Crystal; Space group; System; Functional; Remark; Result; measured
tetragonal ZrZnGa2; P4/mmm, #123; -; optB88-vdW; -; volume per atom 17 A^3/atom; -
rhombohedral In2Al5P4As3; R3m, #160; -; GAM; -; hole effective mass (harmonic mean over directions) 0.282 m0; -
Zr2CoNi; P21/m; -0.5% biaxial strain in the (001) plane; r2SCAN meta-GGA; -; "DOS near EF (about ±0.2 eV) 0.820 states/eV per atom; E(ε) − E(0) 0.408 meV per atom; ⟨σ∥⟩ (tension positive) -0.788 GPa"; -
orthorhombic Ga3AlPAs3; Pmm2, #25; -0.75% [010] uniaxial strain; r2SCAN meta-GGA; -; volume per atom 22 A^3/atom; -
CaS2; Cmcm; -; HISS; -; volume per atom 25 A^3/atom; -
Fe2Bi2O7; C2/m; -; DFT (PBEsol); doubtful; mean nearest-neighbor separation 1.843 angstrom; -
orthorhombic GaAlNP; Pmc21, #26; -; HSE06 hybrid DFT; -; calculated Eg^dir 1.202 eV; -
monoclinic Cs2HOCl; P21/m, #11; -; B1WC; -; calculated electronic band gap 5.0 eV; -
tetragonal BiNbO4; I41/a, #88; -; HSE06 hybrid DFT; -; calculated Eg^dir 4.253 eV; BiNbO4 (P-1): optical gap 3.36 eV (at an unstated temperature, by diffuse reflectance, on a polycrystal)
orthorhombic Sc2GaAl3; Pmm2, #25; -; GAM; -; calculated electronic band gap 0.0 eV; -
trigonal GaAl2PSb2; P3m1, #156; -; HSE06 hybrid DFT; -; calculated electronic band gap 0.2 eV; -
cubic BaFeO3; Pm-3m, #221; -; r2SCAN meta-GGA; -; "DOS near EF (about ±0.2 eV) 0.120 states/eV per atom; largest single-site spin moment (m_max) 3.402 μ_B"; -
monoclinic In2Al2N3P; Cm, #8; +1% [001] uniaxial strain; HSE06 hybrid DFT; -; "calculated Eg^dir 0.516 eV; E(ε) − E(0) 0.820 meV per atom; stress along the uniaxial loading direction (positive for tension) 1.787 GPa"; -
infinite-layer SrCuO2; P4/mmm; +0.8% biaxial strain in the (001) plane; HSE06 hybrid DFT; -; volume per atom 13 A^3/atom; -
rhombohedral CsLaSSe; R3m, #160; -; DFT (PBEsol); -; volume per atom 33 A^3/atom; -
NaSrAlH6; F-43m; -; r2SCAN+D4; -; volume per atom 11 A^3/atom; -
monoclinic CdSbO2I; P21/m, #11; -; mTASK; -; hole effective mass (harmonic mean over directions) 0.789 m0; -
rhombohedral ScAl2Ga2N5; R3m, #160; -; r2SCAN+D3(BJ); -; hole effective mass (harmonic mean over directions) 0.740 m0; -
hexagonal BaZnGe; P63/mmc, #194; under biaxial strain of +1.6% in the (0001) plane; HSEsol; -; "DOS near EF (about ±0.2 eV) 0.092 states/eV per atom; E(ε) − E(0) 4.407 meV per atom; ⟨σ∥⟩ (tension positive) 1.668 GPa"; -
monoclinic LiAgIn2Se2S2; C2, #5; -; HLE17; doubtful; hole effective mass (harmonic mean over directions) 0.665 m0; -
monoclinic GaAl4BAs6; Cm, #8; -; HSE06 hybrid DFT; -; calculated Eg^dir 1.359 eV; -
rhombohedral BaLaTe2; R-3m, #166; -; DFT (PBEsol); -; lowest optical phonon frequency at Γ (imaginary shown as negative) 86.32 cm-1; -
h-MgO; P63/mmc; -; PET-OMat-S (machine-learned potential); -; volume per atom 11 A^3/atom; MgO (Fm-3m): volume 9.34 Å³/atom (diffraction)
hexagonal CdCo3Ge2; P6/mmm, #191; -; DFT-LDA; -; volume per atom 14 A^3/atom; -